## ZrNbN2 (P-6m2)
DFT (LDA) results
mean density of states in a window of roughly ±0.2 eV centred on EF: 0.370 states/eV per atom

## ordered Ge0.25Si0.75O2 (P312)
rigid-ion Morse (force field) results
energy per atom referenced to the P3 atomic arrangement: -0.890 meV atom⁻¹

## ZnCa3F8 (Cmmm), -3.6% biaxial strain in the (100) plane
DFT-PBEsol results
lattice parameter a: 7.252 Å
unit-cell parameter b: 6.901 Å
length of lattice vector c: 6.633 Å
ρ: 3.378 g cm⁻³
mean nearest-neighbor separation: 2.092 Å
shortest Ca–X distance (X in the first shell): 2.157 Å

## Ba3B6Ge2O16 (P-1), -1% biaxial strain in the (001) plane
PET-OMAD-S (machine-learned potential) results
cell volume per atom: 12 Å3/atom
observed: unstrained Ba3B6Ge2O16 (P-1): volume = 11.74 Å³/atom (293 K, diffraction)

## HfTi3O8 (C2/m), -1% biaxial strain in the (100) plane
DFT-PBEsol results
theoretical lowest direct bandgap: 1.957 eV

## perovskite ZnKF3
GW (G₀W₀@PBE) results
theoretical energy band gap: 7.3 eV

## RuNbN2 (P3m1)
rSCAN results
mean density of states in a window of roughly ±0.2 eV centred on EF: 0.403 states/eV per atom

## V4Sr2Ba3O15 (P-3m1)
PBE+U results
maximum local spin moment: 0.000 Bohr magnetons

## ordered W0.5Mo0.5S2, nanosheet
DFT-PBEsol results
electron affinity (EA): 4.0 eV

## TiO2 (Fd-3m), +1.2% biaxial strain in the (001) plane
MACE-MPA-0 (machine-learned potential) results
strain energy Es: 1.057 meV atom⁻¹
direction-averaged in-plane stress σip (positive for tension): 0.586 GPa

## CuPt-ordered GaAs0.5Sb0.5 (R3m), -2.25% biaxial strain in the (0001) plane
DFT-PBEsol results
cell volume per atom: 25 Å3/atom

## beta-Bi2O3
MACE-MPA-0 (machine-learned potential) results
cell volume per atom: 19 Å3/atom
observed: volume = 16.88 Å³/atom (diffraction)

## ordered Hf0.5Zr0.5Se2, nanosheet, +1% biaxial strain in its plane
HSE06@PBE results
electron affinity (EA): 4.7 eV

## MnCd4Te5 (Imm2)
MACE-MPA-0 (machine-learned potential) results
G_Hill: 12.64 GPa
aggregate Young's modulus Y (VRH): 33.89 GPa
Poisson's ratio (Voigt–Reuss–Hill average): 0.340
speed of sound (longitudinal, polycrystalline): 3.149 km s⁻¹
aggregate shear-wave velocity VS: 1.549 km s⁻¹
Debye temperature (elastic): 156.8 K

## NiSi (Pmmn), -4.5% uniaxial strain along [001], other dimensions held
DFT-r2SCAN results
mean density of states in a window of roughly ±0.2 eV centred on EF: 0.235 states/eV per atom
mean Fermi velocity ⟨vF⟩: 6.294 10⁵ m/s
strain energy Es: 38.38 meV atom⁻¹
σ_uniaxial (tensile > 0): -26.00 GPa

## ε-Co3N
DFT-HSE06 results
theoretical energy band gap: 0.0 eV

## AlScO3 (R3c)
DFT-r2SCAN results
cell volume per atom: 10 Å3/atom
observed: AlScO3 (Pnma): volume = 9.30 Å³/atom (293 K, diffraction)

## Mo3W2Ta2 (C2/m)
PET-OMat-S (machine-learned potential) results
formation energy per atom: -0.1 eV atom⁻¹

## Zr4GaAlC2 (P-6m2)
SevenNet-0 (machine-learned potential) results
G_Hill: 43.50 GPa
aggregate Young's modulus Y (VRH): 116.4 GPa
elastic tensor component C11: 168.9 GPa
elastic tensor component C12: 79.92 GPa
elastic tensor component C13: 99.85 GPa
elastic tensor component C33: 185.2 GPa

## layered perovskite MoSr2O4
DFT-PBEsol results
cell volume per atom: 14 Å3/atom

## C, sheet, -0.5% biaxial strain in its plane
LCBOP (force field) results
strain energy Es: 1.687 meV atom⁻¹
mean in-plane stress (σxx + σyy)/2 (negative in compression): -2.096 N/m

## In2SSe2 (P3m1)
B3PW91 results
theoretical energy band gap: 1.0 eV

## gamma-AlLiO2
rigid-ion Morse (force field) results
cell volume per atom: 10 Å3/atom
observed: volume = 10.43 Å³/atom (345 K, diffraction)

## MnO2 (Pnnm)
DFT-PBEsol results
cell volume per atom: 9 Å3/atom
observed: MnO2 (P42/mnm): volume = 9.25 Å³/atom (diffraction)